| crystal | space group | system | lab value | functional | remark | result |
|---|---|---|---|---|---|---|
| S3Sb4 | #166 | +2% biaxial strain parallel to (0001) | - | LDA | - | volume 25.3 Å³/atom |
| Al5Ru6Ta | #65 | - | - | PBEsol | - | density of states within about 0.4 eV of the Fermi level 0.646 states/eV per atom; shear modulus (Hill average) 118.2 GPa; Young's modulus (Hill average) 303.1 GPa; Poisson's ratio (Hill average) 0.282; longitudinal speed of sound in a polycrystal 6.436 km/s; transverse speed of sound in a polycrystal 3.547 km/s |
| Cu5Pt3 | P4/mmm | - | - | EAM (force field) | - | bulk modulus 170 GPa |
| Cd2CsNa2O4Rb | #5 | - | - | PBEsol | - | mean electron mass 0.30 m_e |
| InGaBi2 | Pmm2 | on the lattice of InGaSb2 | - | PBEsol | - | mean distance to the nearest neighbour 3.007 Å; mean distance from the Bi site to its 6 nearest neighbours 3.048 Å |
| NbO4V | #11 | applied [001]–[100] shear of +2.25% | - | AM05 | - | density of states within about 0.4 eV of the Fermi level 0.351 states/eV per atom; spin polarisation near the Fermi level 64.50 %; largest spin moment on one atom 1.505 μB |
| Cu3Ni2 | #71 | -1% biaxial strain parallel to (100) | - | HSE06 | doubtful | spin polarisation near the Fermi level -21.53 %; energy relative to the unstrained cell 1.417 meV/atom; mean in-plane stress, positive in tension -2.213 GPa |
| beta-lead(IV) oxide | - | +3% biaxial strain parallel to (001) | unstrained PbO2 (plattnerite, rutile type, P42/mnm): refractive index 2.3 (at 589 nm, mean) | SCAN+rVV10 | - | reflectance at 589 nm 20.98 %; refractive index at 589 nm 2.474; extinction coefficient at 589 nm 0.675; refractive index at 193 nm 1.717; extinction coefficient at 193 nm 0.791 |
| CdMg2Te4Zn | #121 | +1% biaxial strain parallel to (001) | - | HSE06 | - | strain normal to the (001) plane -1.295 % |
| N2OTaY | #99 | pressurized to 10 GPa | - | r2SCAN | - | mean electron mass 0.23 m_e |
| Ru3Ti5 | #229 | - | - | PET-OMat-S (machine-learned potential) | - | shear modulus (Hill average) 57.17 GPa; Young's modulus (Hill average) 154.2 GPa; elastic constant C11 274.4 GPa; elastic constant C12 117.9 GPa; elastic constant C44 46.24 GPa; Poisson's ratio (Hill average) 0.349 |
| Al8IrNi2PtRh4 | #44 | uniaxially strained by -1.5% along [001] | - | r2SCAN | - | longest distance from Ir to its first shell of neighbours 2.971 Å; mean transverse strain 0.452 % |
| PdSe2 | Pa-3 | +2% uniaxial strain along [010] | - | LDA+SOC | - | energy relative to the unstrained cell 0.588 meV/atom; uniaxial stress, positive in tension 0.884 GPa |
| lead monoxide | #129 | - | volume 19.63 Å³/atom (78 K, diffraction) | r²SCAN+rVV10 | - | volume 18.4 Å³/atom |
| Fe3Ni | #10 | - | - | rev-vdW-DF2 | - | volume 11.3 Å³/atom |
| CoSn | #12 | - | - | r2SCAN | - | density of states within about 0.2 eV of the Fermi level 0.692 states/eV per atom |